* triclinic C4H20B4Cl2N2O6 (space group P-1, No. 2), at 2 GPa: revM06 theoretical band gap 7.27 eV
* hexagonal NV3 (space group P-6m2, No. 187): r²SCAN theoretical band gap 0.00 eV [measured: NV3 (phase not stated): band gap = 0 eV (metallic, no gap)]
* rhombohedral C4F6 (space group R-3m, No. 166): SCAN0 theoretical band gap 8.70 eV
* tetragonal As4CaCo4La (space group P4/mmm, No. 123): PBEsol+DMFT theoretical band gap 0.00 eV
* tetragonal CoHfInTi (space group P4mm, No. 99): PBEsol+DMFT theoretical band gap 0.00 eV
* hexagonal AsBa2BiCu2 (space group P-6m2, No. 187), at 0.5 GPa: r²SCAN theoretical band gap 0.00 eV
* tetragonal FeGe2 (iron digermanide) (space group P4/mmm, No. 123), spins ferromagnetic: GGA-PBEsol theoretical band gap 0.00 eV [measured: FeGe2 (I4/mcm): band gap = 0 eV (metallic, no gap)]
* rhombohedral AlCdSbSe (space group R3m, No. 160): Hartree-Fock theoretical band gap 6.64 eV
* rhombohedral CaO8Rb2Se2 (space group R-3m, No. 166), -2.25% biaxial strain in the (0001) plane: GGA-PBEsol theoretical band gap 3.67 eV
* monoclinic Rb3SeTaTe3 (space group Cm, No. 8), Cm order with 47% unlike pairs: HSE theoretical band gap 2.29 eV
* cubic Ba2O6SnTi (space group Fm-3m, No. 225): TASK theoretical band gap 3.77 eV
* Ag8Ni (space group I4/mmm): vdW-DF3-opt1 theoretical band gap 0.00 eV